[PBEsol] Nb₂YGdO₈ in I4̄m2: volume = 14.6 Å3/atom
[PBEsol] ordered In₀.₆₂₅Ga₀.₃₇₅P₀.₃₇₅As₀.₆₂₅ in Pmm2, neutral As vacancy defect (site 4 of 4), 32-atom supercell (remark: doubtful): total spin magnetic moment of the cell = 0.231 μ_B, maximum spin magnetic moment on a single atom = 0.022 μ_B
[r²SCAN] Ti2Co3Ge in P63/mmc: formation energy from the elements = -0.37 eV per atom
[EV93] Cu₅Ag₂(112̄0) in R3̄m, 6.7 Å slab: work function Φ = 3.65 eV
[r²SCAN] AuYMg₂(110) in Cmcm, 12.1 Å slab: work function Φ = 3.77 eV
[r2SCAN+rVV10] Y2PdAg in P4/mmm: formation energy from the elements = -0.61 eV per atom
[r²SCAN] Al₉Cu₂Pt₄ in P3m1, neutral Pt vacancy defect (site 1 of 4), 45-atom supercell: avg. 1NN radial relaxation around the defect (+ outward, − inward) = -0.059 Å, maximum host-atom displacement = 0.166 Å
[TM] Cu₂MgSrSi₂ in P3̄m1, Sn-for-Mg substitution, 1 out of 4: average DOS within approximately ±0.4 eV of the Fermi level = 0.418 states/eV per atom
[r²SCAN] Si₂C in I4̄m2, As-for-Si substitution (next to 4 C), 1 out of 20: substitution energy = 3.04 eV
[PBEsol] La₂S₃(010) in C2/m, 6.3 Å slab: surface formation energy = 0.48 J/m²
[PBEsol] ordered In₀.₄Ga₀.₆As₀.₂Sb₀.₈ in Imm2, neutral antisite In on the Sb sublattice (site 3 of 4), relative to the pure elements, supercell of 30 atoms: formation energy E_f = 1.35 eV
[HISS] TaSrNO₂ in P4mm, P-for-N substitution, 1 out of 6: calculated largest gap near EF = 3.041 eV, calculated E_gap (HOMO-LUMO) = 3.041 eV; vs measured: undoped TaSrNO2 (alloy, I4/mcm): band gap 2.16 eV (diffuse reflectance)